Calculated properties

Crystal & Symmetry & System & Method & Remark & Result & experimental value \\
\hline
lutetium yttrium cobalt carbide (LuYCo$_{2}$C$_{2}$) & P$\bar{4}$m2, No. 115 & double counting: fixed, bands: pbesol, kelvin: 600 & PBEsol+DMFT at 600 K with a fixed double counting, paramagnetic & - & paramagnet's gap by DMFT 0.0 eV; mass enhancement by DMFT 2.22; electronic heat capacity coefficient γ by DMFT, per formula unit 37.1 mJ/(mol K²); paramagnet's largest lasting local moment along one axis by DMFT 0.63 μB; largest instantaneous local moment along one axis by DMFT 1.54 μB & - \\
O3-LiCrO$_{2}$ & - & - & r2SCAN+U+rVV10 & - & shear modulus 91 GPa; Young's modulus 225 GPa & - \\
VOF & Cmmm, No. 65 & - & r2SCAN+U & - & bulk modulus 190 GPa & - \\
HfSbPS6 & P-1 & - & r2SCAN+rVV10 & - & formation energy -0.75 eV per atom & - \\
titanium vanadium oxide (TiVO$_{4}$) & Amm2, No. 38 & - & r2SCAN+U & - & shear modulus 107 GPa; Young's modulus 272 GPa & - \\
iron fluoride (FeF$_{3}$) & P6$_{3}$/mmc, No. 194 & - & r2SCAN+U & - & largest atomic moment 4.05 μB; magnetisation 0.00 T; lead of parallel spins over the best other order -85 meV per magnetic atom & FeF3 (Fd-3m): ordered moment 3.32 μB (for Fe, by neutron scattering); FeF3 (R-3c): saturation magnetisation 0.004 T (300 K, weak net moment of antiferromagnet) \\
TiTa2O6(O2) & F222 & - & HSE & - & calculated band gap 2.90 eV & - \\
chalcopyrite MgGeAs$_{2}$ & - & light: sun, lifetime: 1, gap: HSE06, bands: semilocal & HSE06, with r2SCAN's spin-orbit correction & - & calculated band gap in the cell 1.52 eV & - \\
copper zinc oxide (Cu$_{6}$ZnO$_{4}$) & I222, No. 23 & - & r2SCAN+U+rVV10 & - & magnetic moment 0.00 μB per atom & - \\
Ni-Pd-Cu compound Ni$_{4}$Pd$_{5}$Cu & P4/mmm, No. 123 & - & r²SCAN & - & density 10.67 g/cm³; energy above competing phases 28 meV/atom; cohesive energy 4.31 eV/atom; states at Fermi level 0.70 per eV per atom & - \\
manganese aluminum zirconium oxide (MnAlZrO$_{5}$) & P2$_{1}$/c, No. 14 & - & r2SCAN+U & - & magnetic moment 0.00 μB per atom & - \\
Fe2O3 & C2/m & - & r2SCAN+U+rVV10 & - & volume 11.1 Å³ per atom & Fe2O3 (R-3c): volume 10.09 Å³/atom (diffraction) \\
Fe-Pt-Cu-Ga compound Fe$_{4}$Pt$_{2}$CuGa & I4/mmm, No. 139 & - & r²SCAN & - & formation energy -0.25 eV per atom & - \\
bismuth molybdenum sulfide (BiMoS$_{3}$) & Pma2, No. 28 & - & r2SCAN+rVV10 & - & volume 21.5 Å³ per atom & - \\
NaBrF$_{2}$ & R$\bar{3}$m, No. 166 & - & HSE & - & calculated band gap 3.15 eV & - \\
Lu4O5 & I4/m & - & r²SCAN & - & magnetic moment 0.00 μB per atom & - \\
Fe-Zn-Ga compound Fe$_{2}$ZnGa$_{4}$ & I4/mmm, No. 139 & - & r²SCAN & - & spin polarisation of a current along its best direction 12 %; largest altermagnetic splitting 0.75 eV; mean altermagnetic splitting 0.215 eV; lead of the best altermagnetic order over the best other 37.4 meV per magnetic atom & - \\
Zr-Fe-Sn compound Zr$_{2}$Fe$_{2}$Sn & P4/mbm, No. 127 & double counting: fixed, bands: r2scan, kelvin: 600 & r2SCAN+DMFT at 600 K with a fixed double counting, paramagnetic & - & paramagnet's gap by DMFT 0.0 eV & - \\
tantalum gold selenide (Ta$_{3}$Au$_{2}$Se) & P4/nmm, No. 129 & - & r2SCAN+rVV10 & - & formation energy -0.32 eV per atom & - \\
AgTiVO5 & Pna21 & - & r²SCAN & - & volume 13.9 Å³ per atom & - \\
Zn2Ga2O5 & P-1 & - & r²SCAN & - & volume 10.5 Å³ per atom & - \\
TiSi$_{2}$N$_{4}$ & Pnma, No. 62 & - & r2SCAN+rVV10 & - & calculated band gap 2.49 eV & - \\
rhodium titanium nitride (RhTi$_{4}$N$_{3}$) & P6$_{3}$/mmc, No. 194 & - & r²SCAN & - & density 6.42 g/cm³; cohesive energy 6.42 eV/atom; states at Fermi level 0.441 per eV per atom & - \\
Sr3BiO5 & P1 & - & r²SCAN & - & formation energy -2.43 eV per atom & - \\
Ag-Pd-Al compound Ag$_{2}$PdAl & I4/mmm, No. 139 & - & r²SCAN & - & volume 15.8 Å³ per atom & - \\
Ba$_{4}$ZnScRuMoO$_{12}$ & Pmmn, No. 59 & - & r2SCAN+U+rVV10 & - & volume 13.3 Å³ per atom & - \\
Be2SiC2 & P-4m2 & (201) surface & r2SCAN+rVV10 & may be polar & surface energy 2.14 J/m² & - \\
calcium ruthenium oxide (Ca$_{3}$RuO$_{5}$) & P2$_{1}$, No. 4 & - & r²SCAN & - & calculated band gap 0.09 eV & - \\
Sc-Ru-Sn compound ScRuSn$_{2}$ & Pnnm, No. 58 & - & r²SCAN & - & formation energy -0.46 eV per atom & - \\
As2Te3 & P63 & - & r2SCAN+D4 & - & volume 34.6 Å³ per atom & As2Te3 (C2/m): volume 28.25 Å³/atom (diffraction) \\
Li$_{3}$Sc$_{4}$Cu$_{4}$BeGa$_{3}$ & R3m, No. 160 & - & r²SCAN & - & formation energy -0.33 eV per atom & - \\
Y$_{5}$C$_{3}$P & Cm, No. 8 & - & r²SCAN & - & volume 20.6 Å³ per atom & - \\